formula  space group  system  experimental value  theory  remark  volume [Å³ per atom]
CdAl4Sb4Se  R3m  +1.2% [11-20] uniaxial strain  -  PET-MAD-S 1.6+D3(BJ) (machine-learned potential)  -  29.0
hexagonal U3O8  -  -  U3O8 (C222): volume 15.08 Å³/atom (diffraction)  SevenNet-0 (machine-learned potential)  -  15.3
CrBrI2  Cmcm  -  -  optPBE-vdW  not the ground state  34.7
C5FeO5  C2/c  4 GPa  C5FeO5 (C2/c) at ambient pressure: volume 16.01 Å³/atom (diffraction)  r2SCAN+rVV10  -  12.4
C8H9NTe  P-1  -  -  rVV10  -  10.8
C10H5ClO3  P-1  -  volume 10.99 Å³/atom (100 K, diffraction)  HSE06+D3  -  11.1
MnTcF6  Fm-3m  collinear AFM, moments changing sign from one (111) plane to the next  -  r2SCAN  doubtful: a missing or small moment may come from starting with too little spin, or none  16.1
L10 PtMn  -  +1.5% [100] uniaxial strain  unstrained PtMn (P4/mmm): volume 14.66 Å³/atom (diffraction)  HSE06  -  15.3
CO2-III  Cmce  6 GPa  CO2 (Pa-3) at ambient pressure: volume 14.82 Å³/atom (150 K, diffraction)  PET-MAD-S 1.6+D3(BJ) (machine-learned potential)  -  10.9
RuRh4Ni5  P3m1  -  -  r2SCAN  doubtful  12.4
Co6Pd5Ni  Immm  -  -  PBEsol  doubtful: it relaxed to a cell whose proportions differ from the given one's by over 8%  12.3
Li2Ta2Se3S  P3m1  -  -  PBEsol  -  17.1